Computed values

According to MS0, Pd replacing Si in zircon-type HfSiO₄ (site fraction 1/8) has a calculated largest gap near EF of 3.259 eV and a calculated energy separation between the highest filled and lowest empty states of 1.652 eV. In the lab, undoped HfSiO4 (amorphous) shows a band gap of 6.0 eV. At the MS1 level, Ga replacing Si in Zn₂SiO₅ [Imm2, orthorhombic] (site fraction 1/4) shows a calculated largest gap near EF of 2.681 eV and a calculated energy separation between the highest filled and lowest empty states of 0.000 eV. According to DFT (r2SCAN), SnB₂TiO₆ [R-3, rhombohedral] has a calculated largest gap near EF of 2.182 eV and a calculated energy separation between the highest filled and lowest empty states of 2.182 eV. According to hybrid DFT (HSE06), Te replacing S in Pb₃SSe₂ [C2/c, monoclinic] (site fraction 1/6) has a calculated largest gap near EF of 0.856 eV and a calculated energy separation between the highest filled and lowest empty states of 0.856 eV. At the HISS level, Cl replacing O (site 4 of 5) in Nb₃NaO₈ [Pmmn, orthorhombic] (site fraction 1/32) shows a calculated largest gap near EF of 4.077 eV and a calculated energy separation between the highest filled and lowest empty states of 0.000 eV. At the DFT (r2SCAN) level, Al₂InBP₄ [Pm, monoclinic] shows a calculated largest gap near EF of 0.795 eV and a calculated energy separation between the highest filled and lowest empty states of 0.795 eV. At the MN15 level, Zr₂FeAgF₁₁ [C2/m, monoclinic] (remark: doubtful) shows a calculated largest gap near EF of 6.018 eV. At the evGW@r²SCAN level, a neutral vacancy on the Si sublattice in Tl₂MgSiTe₄ [I-42m, tetragonal] (cell size N_atoms = 32) shows a calculated largest gap near EF of 1.309 eV and a calculated energy separation between the highest filled and lowest empty states of 1.309 eV. According to DSH, Cd replacing Fe in Sn₂FeLiO₆ [C2/c, monoclinic] (site fraction 1/4) (remark: not the ground state) has a calculated largest gap near EF of 2.718 eV, a calculated energy separation between the highest filled and lowest empty states of 1.091 eV, a net spin magnetic moment per cell of 16 Bohr magnetons and a maximum spin magnetic moment on a single atom of 4.357 Bohr magnetons. At the DFT (r2SCAN) level, a neutral Pt-on-Hf antisite defect in a sheet of PtHfSe₂Te₂ (cell size N_atoms = 36) shows a calculated largest gap near EF of 0.492 eV and a calculated energy separation between the highest filled and lowest empty states of 0.492 eV. According to PBEsol+D3(BJ), a neutral interstitial O atom in ordered In₀.₇₅Al₀.₂₅N [Amm2, orthorhombic] (cell size N_atoms = 32) has a calculated largest gap near EF of 0.311 eV and a calculated energy separation between the highest filled and lowest empty states of 0.311 eV. According to hybrid DFT (HSE06), K₂RbSbBr₆ [R3, rhombohedral] has a calculated largest gap near EF of 3.966 eV and a calculated energy separation between the highest filled and lowest empty states of 3.966 eV. At the hybrid DFT (HSE06) level, SiO₂ [Ibam, orthorhombic] shows a calculated largest gap near EF of 7.518 eV and a calculated energy separation between the highest filled and lowest empty states of 7.518 eV. Experimentally, SiO2 (quartz, P3121) has a band gap of 9.0 eV (approximate). According to HISS, In replacing Tl (next to 2 At and 4 Br) in Tl₄Br₃At [Cmmm, orthorhombic] (site fraction 1/16) has a calculated largest gap near EF of 2.413 eV and a calculated energy separation between the highest filled and lowest empty states of 2.413 eV. At the hybrid DFT (HSE06) level, S replacing O in NiO [R-3m, rhombohedral] (site fraction 1/14) shows a calculated largest gap near EF of 4.068 eV, a calculated energy separation between the highest filled and lowest empty states of 4.068 eV, a net spin magnetic moment per cell of 0.000 Bohr magnetons and a maximum spin magnetic moment on a single atom of 1.705 Bohr magnetons. In experiments on undoped NiO (R-3m), the band gap is 4.0 eV (powder, O K-edge x-ray emission and absorption). At the HISS level, As replacing O (site 1 of 4) in Sn₂Sr₃O₇ [Cmcm, orthorhombic] (site fraction 1/28) shows a calculated largest gap near EF of 2.134 eV, a calculated energy separation between the highest filled and lowest empty states of 2.134 eV, a net spin magnetic moment per cell of 1 Bohr magnetons and a maximum spin magnetic moment on a single atom of 0.467 Bohr magnetons. According to DD-RSH-CAM, Pd replacing Ti (5-fold site) in bronze-phase TiO₂ (site fraction 1/12) has a calculated largest gap near EF of 4.635 eV and a calculated energy separation between the highest filled and lowest empty states of 4.635 eV. As measured, TiO2 (TiO2 (B), C2/m) has a band gap of 3.0 eV (n-type). At the HSEsol+SOC level, In replacing Al in ordered Ga₀.₇₅Al₀.₂₅P₀.₅As₀.₅ [Amm2, orthorhombic] (site fraction 1/4) shows a calculated largest gap near EF of 1.698 eV and a calculated energy separation between the highest filled and lowest empty states of 1.698 eV. According to MS0, AgNa₂Cl₃ [C2/m, monoclinic] has a calculated largest gap near EF of 3.019 eV and a calculated energy separation between the highest filled and lowest empty states of 3.019 eV. At the hybrid DFT (HSE06) level, Be replacing Zn in spinel Ga₂ZnO₄ (site fraction 1/4) shows a calculated largest gap near EF of 4.678 eV and a calculated energy separation between the highest filled and lowest empty states of 4.678 eV. At the DFT (r2SCAN) level, P replacing O (site 2 of 2) in MnLi₂TeO₆ [R3, rhombohedral] (8.33% P doping) shows a calculated largest gap near EF of 0.310 eV and a calculated energy separation between the highest filled and lowest empty states of 0.000 eV. At the mTASK level, a neutral vacancy on the Cu sublattice in CuNa₂CsS₂ [I4mm, tetragonal] (cell size N_atoms = 30) shows a calculated largest gap near EF of 4.918 eV and a calculated energy separation between the highest filled and lowest empty states of 0.000 eV. At the DSH level, scheelite-type ZrSiO₄ shows a calculated largest gap near EF of 7.299 eV and a calculated energy separation between the highest filled and lowest empty states of 7.299 eV. As measured, ZrSiO4 (I41/amd) has a band gap of 7.1 eV (estimate from synchrotron-excited luminescence spectra). According to hybrid DFT (HSE06), ordered Cd₀.₅Zn₀.₅In₂O₄ [R3m, rhombohedral] has a calculated largest gap near EF of 2.071 eV and a calculated energy separation between the highest filled and lowest empty states of 2.071 eV.